TaNb3Al12 (space group Pmmm), Ge substituting for Al (site 6 of 6), 4.17% Ge
functional: PBE
density of states within about 0.4 eV of the Fermi level: 0.187 states/eV per atom

hcp Cd
functional: r2SCAN
density of states within about 0.4 eV of the Fermi level: 0.237 states/eV per atom

W, substitutional Fe dopant, on 1 of 32 sublattice sites
functional: PBEsol
density of states within about 0.4 eV of the Fermi level: 0.495 states/eV per atom
spin polarisation near the Fermi level: 3.84 %
net spin moment of the cell: 2.547 μB
largest spin moment on one atom: 2.210 μB

MnTe₂ (space group #205)
functional: PBEsol
density of states within about 0.4 eV of the Fermi level: 0.867 states/eV per atom
spin polarisation near the Fermi level: -81.39 %
largest spin moment on one atom: 1.188 μB
expt.: ordered moment = 4.28 μB (for Mn, at 4 K)

hcp Al (space group P63/mmc), In substituting for Al, 2.08% In
functional: r2SCAN+rVV10
remark: doubtful
density of states within about 0.4 eV of the Fermi level: 0.344 states/eV per atom

B₅N₃As₂ (space group #160)
functional: PBE
density of states within about 0.4 eV of the Fermi level: 0.077 states/eV per atom

La₂Sb (space group #139), Sn-on-Sb substitution, on 1 of 10 sublattice sites
functional: LDA
density of states within about 0.4 eV of the Fermi level: 1.154 states/eV per atom

TaWS₄ (space group #187)
functional: rev-vdW-DF2
density of states within about 0.4 eV of the Fermi level: 0.336 states/eV per atom